Calculated properties

## HgAg₂SiSe₃Te (Cm, #8), ε_biax = -1.5% in the (010) plane
HSE results
average volume per atom: 27.0 Å³ per atom

## GaInPAs (Cm, #8)
GGA-PBEsol results
average volume per atom: 24.0 Å³ per atom

## Y6AgIn5 (Cmmm), -0.8% uniaxial strain along [001]
GGA-PBEsol results
average volume per atom: 25.1 Å³ per atom

## Sc2TiO (P63/mmc), +1% biaxial strain in the (0001) plane
SevenNet-l3i5 (machine-learned potential) results
average volume per atom: 16.2 Å³ per atom

## ZrTi2Pt3Si3 (P3m1), -2% biaxial strain in the (0001) plane
r²SCAN results
average volume per atom: 17.2 Å³ per atom

## Hf4FeCu3 (P4/mmm)
GGA-PBEsol results
average volume per atom: 16.0 Å³ per atom

## Na₆Cs₃SbAs₂O₁₂ (I222, #23)
PET-OMAD-S (machine-learned potential) results
average volume per atom: 17.3 Å³ per atom

## six-layer hexagonal RuBaO₃
SevenNet-l3i5 (machine-learned potential) results
average volume per atom: 13.8 Å³ per atom
measured: RuBaO3 (R-3m): volume = 13.78 Å³/atom (diffraction)

## lanthanum nickel germanide (La₃Ni₂Ge₂) (Immm, #71)
r²SCAN results
average volume per atom: 23.7 Å³ per atom

## double perovskite Ba₂NaO₆I
MACE-MPA-0 (machine-learned potential) results
average volume per atom: 15.2 Å³ per atom

## Rb2CuNiCl6 (P-3m1)
LDA results
remark: doubtful
average volume per atom: 21.8 Å³ per atom

## TiSiO₄ (Cmmm, #65)
MACE-MPA-0 (machine-learned potential) results
average volume per atom: 9.3 Å³ per atom